First-principles data

When Ag$_{18}$MnN$_6$Se$_5$O$_{18}$ [P1] is calculated with DFT-r2SCAN, the modulus of rigidity is 10 GPa and the E-modulus is 28 GPa.

We ran r²SCAN+rVV10 on TaNb$_3$V$_4$O$_{20}$ [Pm] and found that its net spin moment is 0.0 μB/atom.

When Fe$_4$GeAs$_3$ [Pm] is calculated with DFT-r2SCAN, the calculated density is 7.74 g cm⁻³, the formation energy with respect to competing phases is 59 meV atom⁻¹, the atomization energy per atom is 3.94 eV atom⁻¹ and the DOS(E$_F$) is 0.49 per eV per atom.

When antifluorite distrontium silicide is calculated with DFT-r2SCAN, the average volume per atom is 37 A^3/atom. In experiments on Sr2Si (Pnma), the volume is 33.35 Å³/atom (diffraction).